First-principles data

We ran PBE+D3(BJ) on Au2BrCl (I-4m2) and found that its average high-frequency dielectric constant is 5.626 and its mean long-wavelength refractive index is 2.372.

When Sn3SiC4 (P-43m) is calculated with DFT-PBE, the average high-frequency dielectric constant is 9.438, the mean long-wavelength refractive index is 3.072 and the birefringence Δn (ne − no) is 0.000.

We ran DFT-PBEsol on BSb (F-43m, No. 216) (remark: doubtful) and found that its average high-frequency dielectric constant is 11.32 and its mean long-wavelength refractive index is 3.365.

We ran DFT-PBE on ZnSiN2 (P3m1) (remark: doubtful) and found that its average high-frequency dielectric constant is 5.844.

When Ti2CdMgO6 (R3, No. 146) is calculated with DFT-PBEsol, the average high-frequency dielectric constant is 5.694, the mean long-wavelength refractive index is 2.386 and the birefringence Δn (ne − no) is -0.138.

We ran DFT-PBEsol on rock-salt NaCl and found that its average high-frequency dielectric constant is 2.570, its mean long-wavelength refractive index is 1.603 and its birefringence Δn (ne − no) is 0.000. When NaCl (Fm-3m) is measured, the electronic permittivity is 2.33 (square of refractive index) and the refractive index is 1.544 (halite, cubic, at 589 nm).

We ran r2SCAN+D4 on Cs6TeSF2 (Fm-3m, No. 225) and found that its average high-frequency dielectric constant is 3.565.

When LiCuClBr (P3m1) is calculated with DFT-PBE, the average high-frequency dielectric constant is 3.804 and the mean long-wavelength refractive index is 1.950.

When AlGaIn3P5 (Imm2, No. 44) is calculated with DFT-PBEsol (remark: doubtful), the average high-frequency dielectric constant is 10.65 and the mean long-wavelength refractive index is 3.264.

When GaAl5P3As3 (Cm, No. 8) is calculated with DFT-PBEsol, the average high-frequency dielectric constant is 9.326 and the mean long-wavelength refractive index is 3.054.

When BaSrTi2O6 (Fm-3m) is calculated with DFT-PBE, the average high-frequency dielectric constant is 6.557, the mean long-wavelength refractive index is 2.561 and the birefringence Δn (ne − no) is 0.000. Experimentally, Ba0.5Sr0.5TiO3 (alloy, Pm-3m) has an electronic permittivity of 5.43 (298 K, square of refractive index, film deposited at 25% OMR, refractive index squared) and a refractive index of 2.37 (film, at 600 nm, 298 K).

We ran DFT-PBE on smithsonite (ZnCO3) (R-3c) and found that its average high-frequency dielectric constant is 3.415, its mean long-wavelength refractive index is 1.848 and its birefringence Δn (ne − no) is -0.255. In the lab, it shows a refractive index of 1.7 and a size of the birefringence of 0.225 (smithsonite, at 589 nm).

When HfSnGeSiO8 (Pm, No. 6) is calculated with DFT-PBEsol, the average high-frequency dielectric constant is 4.402 and the mean long-wavelength refractive index is 2.098.

We ran DFT-PBE on GaAlAg2Te4 (I-4, No. 82) (remark: doubtful) and found that its average high-frequency dielectric constant is 10.50.

We ran DFT-r2SCAN on Na4MgTe2BrCl (I4mm) and found that its average high-frequency dielectric constant is 4.132.

We ran DFT-PBEsol on AlInSe3 (Cc, No. 9) (remark: doubtful) and found that its average high-frequency dielectric constant is 7.439 and its mean long-wavelength refractive index is 2.728.

We ran DFT-r2SCAN on Ag4BrCl3 (P-43m, No. 215) and found that its average high-frequency dielectric constant is 3.640, its mean long-wavelength refractive index is 1.908 and its birefringence Δn (ne − no) is 0.000.

When Li2GeO3 (Cmc21, No. 36) is calculated with DFT-PBEsol, the average high-frequency dielectric constant is 3.062 and the mean long-wavelength refractive index is 1.750. When it is measured, the refractive index is 1.7 (at 589 nm).

When TiO2 (P3221, No. 154) is calculated with DFT-PBEsol, the average high-frequency dielectric constant is 3.664, the mean long-wavelength refractive index is 1.914 and the birefringence Δn (ne − no) is 0.036. Experiment gives TiO2 (anatase, I41/amd) a refractive index of 2.55 (in air). Experiment gives TiO2 (phase not stated) a size of the birefringence of 0.287 (single crystal). Experiment gives TiO2 (rutile, P42/mnm) an electronic permittivity of 7.37 (weighted mean over directions).

When TaK3O8 (I-42m, No. 121) is calculated with DFT-PBEsol, the average high-frequency dielectric constant is 2.759, the mean long-wavelength refractive index is 1.661 and the birefringence Δn (ne − no) is 0.015.

When AlGaP2 (Pmn21, No. 31) is calculated with DFT-PBEsol, the average high-frequency dielectric constant is 9.415 and the mean long-wavelength refractive index is 3.068.

When YSc2F9 (P-3m1) is calculated with DFT (LDA), the average high-frequency dielectric constant is 2.155, the mean long-wavelength refractive index is 1.468 and the birefringence Δn (ne − no) is 0.003.

We ran DFT-r2SCAN on SnCd2Li4GeS8 (Pm, No. 6) and found that its average high-frequency dielectric constant is 4.621 and its mean long-wavelength refractive index is 2.150.

When Sr2HfTiO6 (I4/m) is calculated with DFT-PBEsol, the average high-frequency dielectric constant is 5.252.

When Al2In3P2As3 (Cm, No. 8) is calculated with DFT-PBEsol (remark: doubtful), the average high-frequency dielectric constant is 11.39 and the mean long-wavelength refractive index is 3.376.

We ran DFT-r2SCAN on Ti3HfO8 (Amm2, No. 38) and found that its average high-frequency dielectric constant is 5.448 and its mean long-wavelength refractive index is 2.334.

We ran DFT-PBE on RhNaO2 (R-3m, No. 166) and found that its average high-frequency dielectric constant is 6.766 and its mean long-wavelength refractive index is 2.601.

When α-Ga2O3 (R-3c, No. 167) is calculated with DFT (LDA), the average high-frequency dielectric constant is 4.249, the mean long-wavelength refractive index is 2.061 and the birefringence Δn (ne − no) is -0.032. Experiment gives it an electronic permittivity of 3.69 (α, corundum). Experiment gives Ga2O3 (R-3c) a refractive index of 2.01 (film, 269 nm, at 633 nm, spectroscopic ellipsometry).

We ran DFT-PBEsol on ellisite (Tl3AsS3) (remark: doubtful) and found that its average high-frequency dielectric constant is 11.35 and its mean long-wavelength refractive index is 3.370.

We ran DFT-PBEsol on rock-salt GaN (Fm-3m) (remark: doubtful) and found that its average high-frequency dielectric constant is 8.118 and its mean long-wavelength refractive index is 2.849. Experiment gives GaN (P63mc) an electronic permittivity of 5.35. Experiment gives GaN (wurtzite, P63mc) a refractive index of 2.29 (at 1240 nm).

We ran DFT-PBEsol on Y2AsPO8 (I-4m2, No. 119) and found that its average high-frequency dielectric constant is 3.485, its mean long-wavelength refractive index is 1.867 and its birefringence Δn (ne − no) is 0.121.

When BaPCl (Cc, No. 9) is calculated with DFT-PBEsol (remark: doubtful), the average high-frequency dielectric constant is 7.258 and the mean long-wavelength refractive index is 2.694.